Computed values

## silver aluminium oxide (P63/mmc, No. 194)
HSE06+BSE results
refractive index n at 589 nm with electron-hole interaction: 2.480

## MgC2 (P42/mnm), +1.6% biaxial strain in the (110) plane
DFT (LDA) results
wavenumber of the lowest-lying optical phonon at the Brillouin zone centre (negative if imaginary): -130.2 cm^-1
orientationally averaged electronic relative permittivity ε_r,∞: 4.239
orientationally averaged refractive index in the long-wavelength limit: 2.059

## TiRhIr2Al8 (P4/mmm, No. 123)
DFT-HSE06 results
density of states N(E) averaged over approximately E_F ± 0.4 eV: 0.322 states/eV per atom

## Al3B4N7 (R3m, No. 160)
PET-OMat-S (machine-learned potential) results
bulk modulus B_0: 257 GPa

## TlF (P4/nmm), at 1.5 GPa
r2SCAN+rVV10 results
volume per atom: 19.3 Å3/atom
experimental value: TlF (P4/nmm) at ambient pressure: volume 21.91 Å³/atom (diffraction)

## KHSe (I4mm, No. 107)
TM results
conduction-band effective mass: 0.39 mₑ

## Mo2Ru (Cmme, No. 67)
DFT-HSE06 results
formation energy per atom: 0.20 eV atom⁻¹

## Rh5Au4 (I4/mmm, No. 139)
DFT-HSE06 results
formation energy per atom: 0.22 eV atom⁻¹

## O1-nickel(IV) oxide
SCAN+rVV10 results
computed band gap E_g: 1.43 eV

## La2PdCuGe2 (P-6m2)
SevenNet-0 (machine-learned potential) results
wavenumber of the lowest-lying optical phonon at the Brillouin zone centre (negative if imaginary): 36.76 cm^-1

## LuSb2O4Cl (P4/mmm)
LDA (VWN) results
conduction-band effective mass: 0.26 mₑ

## Mg3AuN (Pm-3m, No. 221)
DFT-PBEsol results
bulk modulus B_0: 91 GPa